[PET-OMat-S+D3(BJ) (machine-learned potential)] tin molybdenum sulfide (SnMoS₄) [P6̄m2] (remark: without LO-TO splitting): maximum zone-center phonon frequency (no LO-TO splitting) = 413 cm⁻¹
[vdW-DF2] ordered Sc₂Se₀.₅Te₂.₅ [Cm], at 4 GPa: calculated minimum direct energy gap = 0.579 eV
[PBEsol0] beryllium zinc telluride (Be₃ZnTe₄) [R3m]: calculated E_gap = 3.0 eV
[GGA-PBEsol] half-Heusler ScNiSb: min. optical phonon freq. at Γ (imag. as negative) = 204.7 cm⁻¹
[PET-OMat-S (machine-learned potential)] ordered Ni₂Ge₀.₅Si₀.₅ [P6̄m2]: cell volume per atom = 11 Å³/atom
[GGA-PBE] TiMoPt3Co3 [P-4m2]: electronic density of states near the Fermi level (within about 0.2 eV) = 0.724 states/eV per atom, spin polarization around the Fermi energy = -19.47 %, largest on-site spin moment = 0.831 Bohr magnetons
[GGA-PBE] titanium oxide (TiO₂) [P3₁21], ε_[0001] = -1%, uniaxial: strain energy per atom = 0.293 meV/atom, tension-positive uniaxial stress = -0.446 GPa
[PET-OMAD-S+D3(BJ) (machine-learned potential)] In₃NAs₂ [Imm2], +3% biaxial strain in (001), no Poisson relaxation: strain energy per atom = 19.42 meV/atom, ⟨σ∥⟩ (tension positive) = 4.280 GPa
[GGA-PBE] chromium cobalt nickel boride (CrCoNi₂B₄) [Pm]: calculated E_gap = 0.0 eV
[r2SCAN+D3(BJ)] MgSiN₂ [P6̄m2]: electronic density of states near the Fermi level (within about 0.2 eV) = 0.508 states/eV per atom, Fermi-surface average of vF = 2.036 10⁵ m/s
[MACE-MPA-0 (machine-learned potential)] tungsten niobium iridium oxide (WNbIr₂O₈) [Pmmm]: incompressibility = 223 GPa
[B3LYP] B1 AlN: calculated E_gap = 6.3 eV [experiment: AlN (2H, P63mc): band gap = 6.2 eV (300 K)]
[GGA-PBEsol] NaLiSb₂F₁₂ [R3̄m]: formation enthalpy = -2.5 eV atom⁻¹
[LAK] WMoS₂Te₂ [P3m1], ε_[11̄00] = +1.6%, uniaxial: calculated minimum direct energy gap = 1.324 eV
[MACE-MPA-0 (machine-learned potential)] NiAgAl₂ intermetallic [R3m], -3% equibiaxial strain in (0001): strain energy per atom = 16.39 meV/atom, ⟨σ∥⟩ (tension positive) = -6.367 GPa
[Stillinger-Weber (force field)] HgCdSTe [R3m]: cell volume per atom = 29 Å³/atom
[r²SCAN] sodium lithium manganese oxide (Na₁₃LiMn₂O₉) [P3]: largest on-site spin moment = 4.380 Bohr magnetons
[LDA] CsCdF3 [Pm-3m]: cell volume per atom = 17 Å³/atom
[SevenNet-l3i5 (machine-learned potential)] magnesium aluminum sulfide (Mg₃Al₂S₆) [R3]: cell volume per atom = 24 Å³/atom
[GGA-PBE] titanium tin sulfide (TiSnS₄) [Imma], +2% strain along [100], no Poisson relaxation (remark: doubtful: the gap is so narrow that the bands may be crossed or inverted): calculated minimum direct energy gap = 0.056 eV
[MACE-MPA-0 (machine-learned potential)] wurtzite GaP [P6₃mc]: transverse acoustic velocity vT in polycrystalline form = 3.252 km s⁻¹, θD^el = 391.0 K [experiment: GaP (F-43m): transverse speed of sound = 3.75 km/s; GaP (zincblende, F-43m): Debye temperature = 445 K]
[GGA-PBE] RuCoAl2 [Fm-3m]: elastic tensor component C44 = 122.3 GPa, νH = 0.254, vL (polycrystal) = 6.957 km s⁻¹, transverse acoustic velocity vT in polycrystalline form = 3.994 km s⁻¹, θD^el = 567.0 K
[GW (G₀W₀@PBE)] h-BN [P63/mmc], +3.38% shear strain between [11-20] and [1-100]: calculated minimum direct energy gap = 5.095 eV [experiment: BN (hexagonal layered, P63/mmc): smallest direct gap = 6.36 eV (film, 300 K, photocurrent excitation spectroscopy)]
[LDA] AlB₂N₃ [P6₃mc], +1% equibiaxial strain in (0001): total (electronic + ionic) dielectric constant = 9